Simulation summary

At the PBEsol level, chalcopyrite MgGeSb2 (pressurized to 1.5 GPa) shows a volume of 30.2 Å³/atom.
At the PBEsol level, Ba2 Pb1 S1 Se3 Sn1 [Pm, no. 6] shows a volume of 30.7 Å³/atom.
According to PBEsol, Al1 Ga2 O7 P1 [Cm, no. 8] has a volume of 10.8 Å³/atom.
According to rSCAN, B1 Ba1 N3 Sr2 [P4/mmm, no. 123] has a volume of 19.1 Å³/atom.
According to optPBE-vdW, C1 Si5 [P3m1, no. 156] (+1.6% (0001) biaxial strain) has a volume of 17.7 Å³/atom.
According to r2SCAN+D3(BJ), GeS2 [P42/nmc] has a volume of 22.1 Å³/atom. Experimentally, GeS2 (I-42d) has a volume of 22.88 Å³/atom (diffraction).
According to GFN1-xTB (tight binding), B1 P1 [P6_3/mmc, no. 194] (pressurized to 2 GPa) (remark: doubtful: it relaxed to a cell whose proportions differ from the given one's by over 8%) has a volume of 10.5 Å³/atom. Experiment gives B1 P1 (F-43m) at ambient pressure a volume of 11.77 Å³/atom (diffraction).
At the r2SCAN level, Al6 Ir1 La1 [P4/mmm, no. 123] shows a volume of 19.4 Å³/atom.
According to PET-MAD-S 1.6 (machine-learned potential), CaLuGaSi [Amm2] has a volume of 22.6 Å³/atom.
At the SCAN+rVV10 level, TiCrN [P4/nmm] shows a volume of 10.2 Å³/atom.
At the HSE06 level, Ga3AlNAs3 [Amm2] shows a volume of 19.7 Å³/atom.
According to PET-OMAD-S (machine-learned potential), Ag3 As2 Cs3 [R-3m, no. 166] has a volume of 31.7 Å³/atom.
According to MS1, Ag1 In3 La2 [P3m1, no. 156] (pressurized to 4.5 GPa) has a volume of 25.6 Å³/atom.
According to PET-MAD-S 1.6+D3(BJ) (machine-learned potential), Cs2NaInH6 [Fm-3m] has a volume of 17.0 Å³/atom.
According to HISS, Au1 Cu2 Rh1 [P4/mmm, no. 123] (remark: doubtful: it relaxed to a cell whose proportions differ from the given one's by over 8%) has a volume of 13.6 Å³/atom.
At the r2SCAN level, B1 Fe1 [P-6m2, no. 187] (+2.25% (11-20) biaxial strain) shows a volume of 8.3 Å³/atom. Experimentally, unstrained B1 Fe1 (Pnma) has a volume of 8.23 Å³/atom (300 K, diffraction).
At the CAM-B3LYP level, Rb2AuF [Cmcm] shows a volume of 31.8 Å³/atom.
At the r2SCAN level, Pd2CuZn5 [I4/mmm] shows a volume of 13.6 Å³/atom.
At the r2SCAN+D3(BJ)-ATM level, C1 Ge2 Si1 Sn4 [Amm2, no. 38] (ε_[100] = +1.6%, uniaxial) shows a volume of 25.0 Å³/atom.
At the PBEsol level, Al3 As2 In2 Sb3 [R3m, no. 160] (-4.5% (0001) biaxial strain) shows a volume of 26.9 Å³/atom.
According to MS-B86bl, Hf1 Mg1 P2 [R-3m, no. 166] has a volume of 18.8 Å³/atom.
At the r2SCAN level, As2 Ge1 Zn1 [C2, no. 5] shows a volume of 22.5 Å³/atom. Experiment gives As2 Ge1 Zn1 (I-42d) a volume of 22.40 Å³/atom (diffraction).
According to PET-MAD-S 1.6+D3(BJ) (machine-learned potential), S1 Se3 Zn4 [P-43m, no. 215] has a volume of 21.5 Å³/atom.
At the PBEsol level, Au1 F1 O1 Ra1 [P4/nmm, no. 129] shows a volume of 17.8 Å³/atom.
At the HSE06 level, Na1 P1 S2 [R3m, no. 160] shows a volume of 18.4 Å³/atom.
At the HSE06 level, C7 Ge4 Si1 [P3m1, no. 156] shows a volume of 11.1 Å³/atom.
According to LDA, MgTe [P42/mnm] has a volume of 34.3 Å³/atom. In experiments on MgTe (P63mc), the volume is 33.00 Å³/atom (diffraction).
According to LDA, rock-salt CdS has a volume of 19.0 Å³/atom. When CdS (F-43m) is measured, the volume is 24.81 Å³/atom (diffraction).
At the SG4 level, Cu2 Fe1 Ga4 [I4/mmm, no. 139] (-3% (100) biaxial strain) shows a volume of 13.2 Å³/atom.
At the r2SCAN level, Cd1 Se3 Te1 Zn3 [Pmm2, no. 25] shows a volume of 25.6 Å³/atom.
According to PBEsol, Ba2AuIn3 [Cm] (+3% biaxial strain in the (001) plane) has a volume of 30.6 Å³/atom.
According to HSE03, Mg4 Pb1 Pt2 Sn1 Sr2 [Amm2, no. 38] has a volume of 25.3 Å³/atom.